Calculated properties

* Ge7Si (R3), shear strain of +2.25% between the [0001] and [1-100] directions: AM05 N(E) within ~0.2 eV of E_F 0.150 states/eV per atom
* Hf4CrN5 (I4/m): DFT-PBEsol N(E) within ~0.2 eV of E_F 0.369 states/eV per atom, spin polarization near E_F 11.67 %, maximum local spin moment 1.990 Bohr magnetons
* YMg3Si2 (P6/mmm), under 1 GPa: DFT-PBE N(E) within ~0.2 eV of E_F 0.470 states/eV per atom
* ZrWMo (Imma), -0.5% equibiaxial strain in (001): LDA (VWN) N(E) within ~0.2 eV of E_F 0.508 states/eV per atom
* NbSiC2 (P3m1): DFT-PBE N(E) within ~0.2 eV of E_F 0.393 states/eV per atom
* InGeSbTe4 (I-4m2), under 2 GPa: DFT (r2SCAN) N(E) within ~0.2 eV of E_F 0.304 states/eV per atom
* PdSi (Fm-3m): DFT (LDA) N(E) within ~0.2 eV of E_F 0.512 states/eV per atom, average band velocity magnitude at E_F 9.637 10⁵ m/s, structural energy difference relative to the P213 form 298.0 meV atom⁻¹
* Ru (Fm-3m): DFT-PBEsol N(E) within ~0.2 eV of E_F 1.053 states/eV per atom, average band velocity magnitude at E_F 6.968 10⁵ m/s, modulus of rigidity (Hill average) 210.5 GPa, E_Hill 523.4 GPa, C11 527.1 GPa, C12 246.2 GPa [lab value: Ru (P63/mmc): shear modulus 172 GPa; Ru (hcp, P63/mmc): Young's modulus 432 GPa]
* TiNb2CN2 (P3m1), -1.2% uniaxial strain along [11-20]: DFT (r2SCAN) N(E) within ~0.2 eV of E_F 0.432 states/eV per atom, strain-induced change in total energy 1.455 meV atom⁻¹, stress along the uniaxial loading direction (positive for tension) -4.047 GPa
* NbW6 (Fmmm), +1% uniaxial strain along [001]: DFT (r2SCAN) N(E) within ~0.2 eV of E_F 0.384 states/eV per atom
* Hf2VCN2 (Immm): DFT-PBE (remark: doubtful) N(E) within ~0.2 eV of E_F 0.457 states/eV per atom
* EuTiO3 (Pm-3m), +2.4% equibiaxial strain in (110), other strain components zero: DFT-PBEsol (remark: doubtful) N(E) within ~0.2 eV of E_F 0.799 states/eV per atom, spin polarization near E_F 74.04 %
* Tl2WCl6 (Fm-3m): DFT (r2SCAN) N(E) within ~0.2 eV of E_F 1.142 states/eV per atom
* Hg2AsI (P3m1): DFT (r2SCAN) N(E) within ~0.2 eV of E_F 0.280 states/eV per atom, average band velocity magnitude at E_F 6.860 10⁵ m/s
* zinc-blende NbN: DFT-PBE N(E) within ~0.2 eV of E_F 0.693 states/eV per atom, average band velocity magnitude at E_F 3.721 10⁵ m/s, modulus of rigidity (Hill average) 28.57 GPa, E_Hill 82.28 GPa, E − E(WC-type) 420.4 meV atom⁻¹, polycrystalline Poisson's ratio ν (Hill average) 0.440 [lab value: NbN (hexagonal epsilon-NbN, P63/mmc): Poisson's ratio 0.272 (ceramic, 300 K, ultrasonic interferometry); NbN (phase not stated): shear modulus 156 GPa (isotropic average); NbN (ε, hexagonal, P63/mmc): Young's modulus 480 GPa]
* CrSbS3, sheet, +2.4% biaxial strain in its plane: WC N(E) within ~0.2 eV of E_F 0.487 states/eV per atom, spin polarization near E_F 99.13 %, maximum local spin moment 3.175 Bohr magnetons, strain-induced change in total energy 5.475 meV atom⁻¹, average in-plane stress σ_2D (+ tensile, − compressive) 1.339 N/m
* NbRu (P4/mmm): DFT-PBE N(E) within ~0.2 eV of E_F 1.202 states/eV per atom, average band velocity magnitude at E_F 4.504 10⁵ m/s
* WC-type MoP, +2.4% equibiaxial strain in (0001): optB88-vdW N(E) within ~0.2 eV of E_F 0.487 states/eV per atom, average band velocity magnitude at E_F 5.174 10⁵ m/s, average of the two in-plane principal stresses (tension taken as positive) 7.723 GPa
* HfZrNbN3 (I4mm), +1% equibiaxial strain in (110): DFT-PBEsol (remark: doubtful: the average over energy may be far from the value at the Fermi level itself, and can even change the other way) N(E) within ~0.2 eV of E_F 0.358 states/eV per atom
* Co7Ru (Im-3m): DFT-PBE N(E) within ~0.2 eV of E_F 1.387 states/eV per atom, spin polarization near E_F -75.90 %, maximum local spin moment 1.873 Bohr magnetons
* Ca2HgSb (Fm-3m), +2% equibiaxial strain in (111): LAK N(E) within ~0.2 eV of E_F 0.736 states/eV per atom, average band velocity magnitude at E_F 5.706 10⁵ m/s
* TiTaC2 (P4/mmm), +2% uniaxial strain along [100]: WC N(E) within ~0.2 eV of E_F 0.301 states/eV per atom, average band velocity magnitude at E_F 6.800 10⁵ m/s, strain-induced change in total energy 6.316 meV atom⁻¹, stress along the uniaxial loading direction (positive for tension) 9.784 GPa
* LuPdIn (P-62m): r2SCAN+SOC N(E) within ~0.2 eV of E_F 0.581 states/eV per atom
* TiMo (Cmmm): LAK N(E) within ~0.2 eV of E_F 1.170 states/eV per atom, average band velocity magnitude at E_F 4.277 10⁵ m/s
* MoGeSi (I4mm), uniaxial strain ∥ [001]: -0.75%: DFT-PBEsol N(E) within ~0.2 eV of E_F 0.113 states/eV per atom, strain-induced change in total energy 1.034 meV atom⁻¹, stress along the uniaxial loading direction (positive for tension) -3.086 GPa
* Ru5Ni3 (Pmm2), -2.4% equibiaxial strain in (001): DFT-PBEsol N(E) within ~0.2 eV of E_F 1.155 states/eV per atom, strain-induced change in total energy 24.71 meV atom⁻¹, average of the two in-plane principal stresses (tension taken as positive) -13.67 GPa
* HfMo3N4 (P-3m1), -4.5% equibiaxial strain in (0001): DFT (LDA) N(E) within ~0.2 eV of E_F 0.342 states/eV per atom
* RuCoAl2 (I4/mmm), uniaxial strain ∥ [100]: +1%: PW91 (remark: doubtful) N(E) within ~0.2 eV of E_F 0.538 states/eV per atom
* TiCrO2Cl2 (Pmm2): DFT (LDA) N(E) within ~0.2 eV of E_F 0.614 states/eV per atom, spin polarization near E_F 94.54 %, maximum local spin moment 3.056 Bohr magnetons
* Cd2SeTe (R-3m), uniaxial strain ∥ [0001]: +2.4%: DFT-PBE N(E) within ~0.2 eV of E_F 0.305 states/eV per atom, average band velocity magnitude at E_F 4.675 10⁵ m/s, strain-induced change in total energy 2.536 meV atom⁻¹, stress along the uniaxial loading direction (positive for tension) 1.357 GPa
* VReTe4 (P-6m2), on the lattice of MoReTe4: rev-vdW-DF2 N(E) within ~0.2 eV of E_F 0.695 states/eV per atom, spin polarization near E_F -21.88 %, maximum local spin moment 0.754 Bohr magnetons
* WC-type CrC (P-6m2): DFT-PBEsol N(E) within ~0.2 eV of E_F 0.314 states/eV per atom, average band velocity magnitude at E_F 3.821 10⁵ m/s